PBE+SOC gives CaZn2Sb2 in P-3m1 a N(E) within ~0.2 eV of E_F of 0.044 states/eV per atom. r2SCAN gives Heusler HfNi2Al in Fm-3m a N(E) within ~0.2 eV of E_F of 0.674 states/eV per atom and an average Fermi velocity of 3.966 10⁵ m/s. r2SCAN gives B2 AlIr in Pm-3m (remark: doubtful) a N(E) within ~0.2 eV of E_F of 0.206 states/eV per atom. r2SCAN predicts that TaVW2 in P4/mmm has a N(E) within ~0.2 eV of E_F of 0.783 states/eV per atom, an average Fermi velocity of 5.697 10⁵ m/s, a Voigt–Reuss–Hill shear modulus of 68.27 GPa, a Hill-averaged Young's modulus of 188.0 GPa, a C11 of 340.9 GPa and a C12 of 229.2 GPa. LDA predicts that D022 hafnium trialuminide has a N(E) within ~0.2 eV of E_F of 0.311 states/eV per atom and an average Fermi velocity of 6.492 10⁵ m/s. PBE predicts that indium metal in I4/mmm (+1.5% biaxial strain in the (110) plane, other dimensions held) has a N(E) within ~0.2 eV of E_F of 0.452 states/eV per atom, an average Fermi velocity of 14.86 10⁵ m/s, a Drude ħω_p (rms average over x, y and z) of 10.42 eV, a direction-averaged ρλ of 7.229 10⁻¹⁶ Ω m² and a mean in-plane stress (negative in compression) of 1.112 GPa. Experimentally, unstrained In (I4/mmm) has a plasma energy of 10.9 eV (unrestricted Drude plus two-Lorentz fit). PBE gives Ge2LaNi2 in I4/mmm a N(E) within ~0.2 eV of E_F of 0.805 states/eV per atom. PBEsol predicts that zirconium monosulfide in P4/nmm has a N(E) within ~0.2 eV of E_F of 0.662 states/eV per atom, a Drude ħω_p (rms average over x, y and z) of 6.230 eV, a ħω_p,ab of 7.237 eV, a Drude plasma energy ħω_p along the c axis of 3.418 eV, a direction-averaged ρλ of 8.606 10⁻¹⁶ Ω m² and a bulk resistivity × MFP, basal plane of 6.686 10⁻¹⁶ Ω m². PBEsol gives vanadium diboride in R-3m a N(E) within ~0.2 eV of E_F of 0.197 states/eV per atom, a ħω_p,ab of 1.723 eV, a direction-averaged ρλ of 48.69 10⁻¹⁶ Ω m² and a bulk resistivity × MFP, basal plane of 48.18 10⁻¹⁶ Ω m². PBEsol predicts that AlRuTi2 in Fm-3m has a N(E) within ~0.2 eV of E_F of 0.927 states/eV per atom, an average Fermi velocity of 2.319 10⁵ m/s, a Voigt–Reuss–Hill shear modulus of 32.92 GPa, a Hill-averaged Young's modulus of 92.81 GPa, a Drude ħω_p (rms average over x, y and z) of 3.155 eV and a direction-averaged ρλ of 12.39 10⁻¹⁶ Ω m². LDA gives face-centered cubic palladium a N(E) within ~0.2 eV of E_F of 2.067 states/eV per atom and an average Fermi velocity of 3.048 10⁵ m/s. LDA predicts that Cu2PtRh in I4/mmm has a N(E) within ~0.2 eV of E_F of 1.505 states/eV per atom and an average Fermi velocity of 2.566 10⁵ m/s. PBEsol gives TiAg in P4/nmm a N(E) within ~0.2 eV of E_F of 0.579 states/eV per atom, an average Fermi velocity of 3.842 10⁵ m/s, a Drude ħω_p (rms average over x, y and z) of 4.061 eV, a ħω_p,ab of 4.385 eV, a Drude plasma energy ħω_p along the c axis of 3.320 eV and a direction-averaged ρλ of 12.99 10⁻¹⁶ Ω m². PBE+D3 gives hcp magnesium metal a N(E) within ~0.2 eV of E_F of 0.420 states/eV per atom, a Drude ħω_p (rms average over x, y and z) of 7.643 eV, a ħω_p,ab of 7.449 eV, a Drude plasma energy ħω_p along the c axis of 8.016 eV, a direction-averaged ρλ of 9.896 10⁻¹⁶ Ω m² and a bulk resistivity × MFP, basal plane of 10.29 10⁻¹⁶ Ω m². LDA gives HfPt2Sn in Fm-3m (on the lattice of HfNi2Sn) a N(E) within ~0.2 eV of E_F of 0.442 states/eV per atom and an average Fermi velocity of 6.583 10⁵ m/s. PBEsol gives TiVCN in P3m1 a N(E) within ~0.2 eV of E_F of 0.831 states/eV per atom, an average Fermi velocity of 2.128 10⁵ m/s, a degree of spin polarisation around E_F of 13.74 %, a Voigt–Reuss–Hill shear modulus of 151.2 GPa, a Hill-averaged Young's modulus of 385.1 GPa and a C11 of 508.9 GPa. r2SCAN predicts that AlB2-type yttrium diboride in P6/mmm has a N(E) within ~0.2 eV of E_F of 0.283 states/eV per atom, an average Fermi velocity of 6.584 10⁵ m/s, a Drude ħω_p (rms average over x, y and z) of 5.183 eV, a ħω_p,ab of 5.378 eV, a Drude plasma energy ħω_p along the c axis of 4.768 eV and a direction-averaged ρλ of 12.34 10⁻¹⁶ Ω m². PW91 gives FNa2 in P-3m1 a N(E) within ~0.2 eV of E_F of 0.159 states/eV per atom and an average Fermi velocity of 8.234 10⁵ m/s. PBEsol gives NaZnSb in P4/nmm (at 3 GPa) a N(E) within ~0.2 eV of E_F of 0.087 states/eV per atom, a Drude ħω_p (rms average over x, y and z) of 1.718 eV, a ħω_p,ab of 2.066 eV, a Drude plasma energy ħω_p along the c axis of 0.563 eV, a direction-averaged ρλ of 90.16 10⁻¹⁶ Ω m² and a bulk resistivity × MFP, basal plane of 64.96 10⁻¹⁶ Ω m². LAK gives C2VW in R3m a N(E) within ~0.2 eV of E_F of 0.564 states/eV per atom and an average Fermi velocity of 4.126 10⁵ m/s. PBEsol predicts that Ba in Fm-3m has a N(E) within ~0.2 eV of E_F of 1.665 states/eV per atom, an average Fermi velocity of 2.824 10⁵ m/s, a Voigt–Reuss–Hill shear modulus of 4.83 GPa, a Hill-averaged Young's modulus of 12.18 GPa, a C11 of 10.15 GPa and a C12 of 7.64 GPa. When Ba (bcc, Im-3m) is measured, the shear modulus is 4.9 GPa and the Young's modulus is 12.65 GPa. PBE gives BInTi2 in P63/mmc a N(E) within ~0.2 eV of E_F of 0.611 states/eV per atom. PBE predicts that TiNbC2 in P4/mmm has a N(E) within ~0.2 eV of E_F of 0.319 states/eV per atom and an average Fermi velocity of 6.422 10⁵ m/s. r2SCAN gives AgAu2In in P3m1 (remark: doubtful) a N(E) within ~0.2 eV of E_F of 0.240 states/eV per atom.